ordered InTe<sub>0.5</sub>S<sub>0.5</sub> (Ima2, No. 46), at 2 GPa; PET-OMat-S (machine-learned potential); atomic volume 28.1 A^3/atom
SnPt<sub>3</sub>S<sub>6</sub>Se<sub>2</sub> (P3m1, No. 156); PBE+D3(BJ); atomic volume 19.3 A^3/atom
ScTaAg2Ga2 (Pmc21); MACE-MPA-0 (machine-learned potential); atomic volume 17.8 A^3/atom
VReIr6 (P-6m2), +0.75% biaxial strain in the (10-10) plane; PET-OMat-S (machine-learned potential); atomic volume 14.4 A^3/atom
ordered Ga<sub>0.25</sub>Al<sub>0.75</sub>As (Cm, No. 8); DFT (LDA); atomic volume 22.4 A^3/atom
FeSb2 (Pnnm); SevenNet-0 (machine-learned potential); atomic volume 20.4 A^3/atom; vs experimental value: volume = 20.32 Å³/atom (diffraction)
PbZrO3 (P4mm); DFT (LDA); atomic volume 14.1 A^3/atom; vs experimental value: PbZrO3 (Pbam): volume = 14.27 Å³/atom (100 K, diffraction)
rock salt zinc monosulfide (Fm-3m, No. 225); DFT (PBEsol); atomic volume 15.8 A^3/atom; vs experimental value: ZnS (4-layer polytype, P63mc): volume = 19.81 Å³/atom (diffraction)
AgAl (P-3m1, No. 164); DFT (PBEsol); atomic volume 16.4 A^3/atom; vs experimental value: AgAl (R-3m): volume = 17.18 Å³/atom (diffraction)
NaCl-type sodium bromide; AM05; atomic volume 27.0 A^3/atom; vs experimental value: volume = 26.65 Å³/atom (305 K, diffraction)
RuCoNiGe<sub>6</sub> (P3m1, No. 156); PET-MAD-S 1.6 (machine-learned potential); atomic volume 15.4 A^3/atom
InGaNAs (R3m, No. 160); DFT (PBE); atomic volume 19.8 A^3/atom
CoAl<sub>3</sub> (Pm-3m, No. 221), -3% uniaxial strain along [111]; DFT (PBE); atomic volume 13.5 A^3/atom
ordered NiGe<sub>0.5</sub>Si<sub>0.5</sub> (Pmc2<sub>1</sub>, No. 26), -3% biaxial strain in the (001) plane; DFT (LDA); atomic volume 11.9 A^3/atom
NiSi2 (Fm-3m), -1.5% biaxial strain in the (111) plane; CHGNet 0.3.0 (machine-learned potential); atomic volume 13.0 A^3/atom; vs experimental value: unstrained NiSi2 (Fm-3m): volume = 13.17 Å³/atom (diffraction)
MnNiSSe (Pmc21); DFT (PBEsol); atomic volume 17.0 A^3/atom